Calculated properties

Ag2HgI4 [I-42m, no. 121] by HISS -> computed band gap 2.78 eV [measured: Ag2HgI4 (I-4): band gap 2.45 eV (nanostructure, diffuse reflectance)]
WPtCd [P4/nmm], +3% biaxial strain in the (001) plane by DFT (PBEsol) (remark: without LO-TO splitting) -> highest Γ-point phonon frequency 201 cm⁻¹
AlNi2Sr [R-3m, no. 166] by HSE06 hybrid DFT -> lowest optical-branch frequency at the BZ center (negative for an imaginary mode) 76.88 cm⁻¹
AgCl4Li3 [R3m, no. 160] by DFT (PBEsol) -> volume 21.4 Å³/atom
Ag3O4Sb [P-43n, no. 218], -1% strain applied along the [110] axis by HSE06 hybrid DFT (remark: doubtful) -> computed min. direct gap 0.824 eV
In2NP [P3m1, no. 156] by vdW-DF3-opt2 -> lowest optical-branch frequency at the BZ center (negative for an imaginary mode) 37.97 cm⁻¹
YZrZn2 [P4/mmm] by r2SCAN meta-GGA -> electronic density of states near the Fermi level (within about 0.2 eV) 0.723 states/eV per atom, avg. Fermi velocity vF 2.695 10⁵ m/s, direction-averaged ωp 3.098 eV, intraband plasma frequency ωp (E ∥ ab) 3.387 eV, Drude plasma frequency for light polarized along c 2.420 eV, mean ρ0 × λ over crystal directions 17.44 10⁻¹⁶ Ω m²
D022 Al3Ta [I4/mmm, no. 139] by DFT (PBEsol) -> volume 15.6 Å³/atom [measured: volume 15.75 Å³/atom (293 K, diffraction)]
AsCuOPd [P4/nmm, no. 129] by MACE-MPA-0 (machine-learned potential) -> K0 53 GPa
Co3NbSi4 [R3, no. 146] by r2SCAN meta-GGA (remark: without LO-TO splitting) -> highest Γ-point phonon frequency 438 cm⁻¹
GaHfRh2 [I4/mmm, no. 139] by r2SCAN meta-GGA -> electronic density of states near the Fermi level (within about 0.4 eV) 0.540 states/eV per atom, highest Γ-point phonon frequency of the simulation cell 205.7 cm⁻¹
AlLiSe2 [I-42d, no. 122] by r2SCAN+D4 -> lowest optical-branch frequency at the BZ center (negative for an imaginary mode) 81.31 cm⁻¹, mean high-frequency relative permittivity 4.586, isotropically averaged refractive index n(λ → ∞) 2.142, optical birefringence (extraordinary minus ordinary) 0.042
Co2NiPdZr8 [P422, no. 89] by mBEEF -> volume 18.4 Å³/atom
I4InY [C2/m, no. 12] by DFT-LDA -> lowest optical-branch frequency at the BZ center (negative for an imaginary mode) 30.85 cm⁻¹
YSc2Au3 [P4/mmm] by DFT-LDA -> volume 19.0 Å³/atom
SrRhGa [P4/nmm] by MS-B86bl -> electronic density of states near the Fermi level (within about 0.2 eV) 0.308 states/eV per atom
TiSnPtS6 [P3m1], +1.8% shear strain between [1-100] and [11-20] by HSE06+D3(BJ) -> computed band gap 0.76 eV
AgSn5 [Cmmm, no. 65] by DFT-LDA (remark: without LO-TO splitting) -> highest Γ-point phonon frequency 108 cm⁻¹
IrRuSi2Sr [I-4m2, no. 119] by PET-OMat-S (machine-learned potential) -> K0 93 GPa
AgInZr [F-43m, no. 216] by WC -> volume 22.2 Å³/atom
CaPdAlGe [R3m] by HSE06 hybrid DFT (remark: doubtful: it includes the strain energy of another functional's geometry) -> formation energy per atom -0.70 eV/atom
Rh2SSc2Te [P-4m2, no. 115] by r2SCAN+D3(BJ)-ATM -> alloy formation enthalpy from the F-43m parent compounds ScRhTe and ScRhS 50.05 meV/atom
CsKO6Ta2 [Fm-3m, no. 225] by SevenNet-0 (machine-learned potential) -> arithmetic mean of the Voigt and Reuss shear moduli 116.9 GPa, polycrystalline Young's modulus (Hill) 290.4 GPa, highest Γ-point phonon frequency of the simulation cell 840.9 cm⁻¹, Voigt-Reuss-Hill Poisson ratio ν_VRH 0.242, longitudinal wave velocity of the polycrystalline aggregate 6.699 km/s, transverse elastic wave velocity in the polycrystal 3.910 km/s
Ag2CdSe2SiTe2 [Fmm2, no. 42] by PET-MAD-S 1.6 (machine-learned potential) -> K0 47 GPa
SSe2 [C2, no. 5], biaxially strained by +1.2% in the (010) plane by r2SCAN+rVV10 -> computed band gap 1.37 eV
Al3InP3Sb [Pmm2, no. 25], with the lattice vectors of GaAl3P3Sb by r2SCAN meta-GGA -> mean NN distance 2.402 angstrom, mean distance between the indium site and the 4 closest atoms 2.502 angstrom
AgNiPt8 [P2/m, no. 10] by PET-OMat-S (machine-learned potential) -> formation energy per atom 0.01 eV/atom
PtIn2 [Fm-3m], +1.5% shear strain between [110] and [001] by SevenNet-l3i5 (machine-learned potential) (remark: without LO-TO splitting) -> highest Γ-point phonon frequency 119 cm⁻¹
Al2As3In3Sb2 [R3m, no. 160] by r2SCAN meta-GGA (remark: without LO-TO splitting) -> highest Γ-point phonon frequency 359 cm⁻¹
ordered Sn0.25Ge0.625Si0.125 [P3m1, no. 156], -3% strain applied along the [0001] axis by HISS -> total energy per atom referenced to zero strain 11.65 meV/atom, uniaxial stress (tension positive) -5.275 GPa
CuIrRhTi [F-43m, no. 216] by r2SCAN meta-GGA -> ρ 12.33 g/cm3, mean NN distance 2.610 angstrom, cell length a 6.027 angstrom, mean distance between the rhodium site and the 8 closest atoms 2.610 angstrom
CdMnTe2 [Pmm2, no. 25] by DFT (PBEsol) (remark: not the ground state; without LO-TO splitting) -> highest Γ-point phonon frequency 193 cm⁻¹